First-principles data

Mo3ReS4Se4 (space group P3m1), -1.5% (0001) biaxial strain by PBE+D3(BJ) => net moment 0.04 μB/atom
MnTe (space group P6$_3$/mmc), biaxially strained by +2% in the (11-20) plane by GGA-PBEsol => net moment 0.00 μB/atom
Fe$_2$Pt$_2$Pd$_3$ (space group I4/mmm) by GGA-PBEsol => net moment 0.99 μB/atom
Mg7EuRu4Fe (space group Imm2) by PBE+U => net moment 0.32 μB/atom
CoCu (space group R-3m) by GGA-PBE => net moment 0.78 μB/atom
TiVO$_4$ (space group P-42$_1$m), biaxially strained by +1.5% in the (001) plane by GGA-PBEsol => net moment 0.17 μB/atom
Pb$_2$ZrRuO$_6$ (space group R3m), pressure: 8 GPa by revTPSS => net moment 0.20 μB/atom
MnSbO4 (space group C2221) by PBE+U => net moment 0.67 μB/atom
FePt$_2$ (space group P-3m1) by rVV10 => net moment 1.22 μB/atom
CoFe (space group R-3m), pressure: 7.5 GPa by PBE+D2 => net moment 2.03 μB/atom; vs experiment: Fe0.5Co0.5 (Pm-3m) at ambient pressure: saturation moment per atom 2.42 μB (magnetization)
CsNa7Mn2O6 (space group C2/m) by PBE+U => net moment 0.00 μB/atom
AgCrSe$_2$ (space group R3m), biaxially strained by -0.5% in the (0001) plane by GGA-PBE => net moment 0.75 μB/atom; vs experiment: unstrained AgCrSe2 (hexagonal delafossite-type, polar R3m): saturation moment per atom 0.7 μB (single crystal, in a saturating field, pulsed-field magnetization)
VZr2S3Se3 (space group P3m1) by GGA-PBEsol => net moment 0.11 μB/atom
NiFe (space group Pm-3m) by LDA => net moment 1.66 μB/atom; vs experiment: NiFe (alloy, Fm-3m): saturation moment per atom 1.64 μB (magnetic induction)
MnFePd$_3$Ni$_3$ (space group P-4m2), biaxially strained by +2% in the (001) plane by r²SCAN => net moment 1.28 μB/atom
CsNiCl3 (space group P63/mmc), +2.4% uniaxial strain along [0001] by r²SCAN => net moment 0.40 μB/atom
Ca2TiVO6 (space group P4/mmm) by WC (remark: doubtful) => net moment 0.06 μB/atom
FePtAs (space group P-62m) by GGA-PBE => net moment 0.96 μB/atom
CrAl$_3$O$_6$ (space group R3) by GGA-PBE => net moment 0.30 μB/atom
VSnS$_4$, 2D sheet by r²SCAN => net moment 0.16 μB/atom
VNb2TaO8 (space group Cmm2), -1% biaxial strain in the (001) plane by GGA-PBEsol => net moment 0.27 μB/atom
Sr4MnWO8 (space group Cmmm) by PBE+U => net moment 0.00 μB/atom
Ag$_6$TiV$_2$F$_{18}$ (space group P1) by r²SCAN => net moment 0.07 μB/atom
cubic CoZrF$_6$ by RPBE (remark: not the ground state) => net moment 0.38 μB/atom